Simulation summary

Calculations on C40 tantalum disilicide with DFT-PBEsol yield a formation energy of -0.58 eV/atom. Experiment gives it a formation enthalpy of -27.9 kcal/mol (298 K).

With DFT (LDA), we obtain for TaNbCN in P3m1 (remark: doubtful: it includes the strain energy of another functional's geometry) a formation energy of -0.92 eV/atom.

Calculations on Rb2FCl in Pma2 with DFT-PBEsol (remark: doubtful: it includes the strain energy of another functional's geometry) yield a formation energy of -2.24 eV/atom.

Calculations on a sheet of SnPtSe4 in P2/m (1 layer) with rev-vdW-DF2 (remark: doubtful: it includes the strain energy of another functional's geometry) yield a formation energy of -0.25 eV/atom.

With DFT-PBEsol, we obtain for Ti2Nb2Co3Ru in Fmmm a formation energy of -0.26 eV/atom.

With DFT-PBE, we obtain for GaAl4As2P3 in P1 (remark: doubtful: it includes the strain energy of another functional's geometry) a formation energy of -0.53 eV/atom.

Calculations on a freestanding sheet of HfZrS4 in P2_1/m (1-layer) with PET-OMat-S+D3(BJ) (machine-learned potential) yield a formation energy of -1.59 eV/atom.

Calculations on Fe2TeO6 (iron tellurate) in P4_2/mnm with DFT-PBEsol yield a formation energy of -1.20 eV/atom.

Calculations on Ir3RuSe8 in R-3 with DFT (LDA) (remark: doubtful: it includes the strain energy of another functional's geometry) yield a formation energy of -0.36 eV/atom.

With rev-vdW-DF2, we obtain for WHfMo2Se8 in Pmm2 a formation energy of -0.70 eV/atom.

With DFT-PBEsol, we obtain for NiAl5 in C2/m a formation energy of -0.15 eV/atom.

With optB86b-vdW, we obtain for a freestanding sheet of MoSTe in P-3m1 (1-layer) (remark: doubtful: it includes the strain energy of another functional's geometry) a formation energy of -0.50 eV/atom.

Calculations on Sc2AlN3 in Cmc2_1 with DFT-PBE (remark: doubtful: it includes the strain energy of another functional's geometry) yield a formation energy of -1.59 eV/atom.

With rSCAN, we obtain for HfZr2W3N6 in P3 (remark: doubtful: it includes the strain energy of another functional's geometry) a formation energy of -1.20 eV/atom.

Calculations on Al3InP2AsSb in Pm with DFT-r2SCAN yield a formation energy of -0.46 eV/atom.

With MACE-MPA-0 (machine-learned potential), we obtain for YScAl2O6 in R32 a formation energy of -3.36 eV/atom.

Calculations on TiN (titanium nitride) with DFT-PBEsol yield a formation energy of -1.98 eV/atom. In the lab, it shows a formation enthalpy of -337.86 kJ/mol (298 K).

With DFT (LDA), we obtain for In4Ga2As5P in Cm a formation energy of -0.24 eV/atom.

Calculations on a freestanding sheet of WMoO6 in Pm (1-layer) with DFT-PBEsol (remark: doubtful: it includes the strain energy of another functional's geometry) yield a formation energy of -2.06 eV/atom.

Calculations on RbNaF2 in P4/mmm with DFT (LDA) (remark: doubtful: it includes the strain energy of another functional's geometry) yield a formation energy of -2.69 eV/atom.

Calculations on SiGe in Pm with DFT-PBEsol (remark: doubtful: it includes the strain energy of another functional's geometry) yield a formation energy of 0.03 eV/atom.

With rSCAN, we obtain for gamma-stannous fluoride in P4_12_12 (remark: doubtful: it includes the strain energy of another functional's geometry) a formation energy of -2.42 eV/atom. When SnF2 (C2/c) is measured, the formation enthalpy is -672.1 kJ/mol (at 298 K, by solution calorimetry).

With DFT-r2SCAN, we obtain for CdMg5O6 in R3 (remark: doubtful: it includes the strain energy of another functional's geometry) a formation energy of -2.62 eV/atom.

With DFT-PBE, we obtain for Si3As4 in P31c (remark: doubtful: it includes the strain energy of another functional's geometry) a formation energy of 0.13 eV/atom.

With DFT (LDA), we obtain for GeCSn14 in F-43m (remark: doubtful: it includes the strain energy of another functional's geometry) a formation energy of 0.24 eV/atom.

Calculations on ZnCdV2O7 in C2 with DFT-r2SCAN (remark: doubtful: it includes the strain energy of another functional's geometry) yield a formation energy of -2.16 eV/atom.

With PET-OMAD-S (machine-learned potential), we obtain for a freestanding sheet of GeBi2Se2Te2 in R3m (1-layer) (remark: doubtful: it includes the strain energy of another functional's geometry) a formation energy of -0.19 eV/atom.

Calculations on a freestanding sheet of Bi3SbAs2Se3Te6 with revTPSS (remark: doubtful: it includes the strain energy of another functional's geometry) yield a formation energy of -0.15 eV/atom.

With DFT-PBE, we obtain for GaAlAs2 in Cm a formation energy of -0.41 eV/atom.

Calculations on a freestanding sheet of TlGaSeTe in P-3m1 (1-layer) with r2SCAN+rVV10 (remark: doubtful: it includes the strain energy of another functional's geometry) yield a formation energy of -0.22 eV/atom.

Calculations on a freestanding sheet of HfNCl (hafnium nitride chloride) in Pmmn (1-layer) with PBE+D3(BJ) yield a formation energy of -1.87 eV/atom.

Calculations on Al5InP3As3 in Cm with DFT-r2SCAN yield a formation energy of -0.62 eV/atom.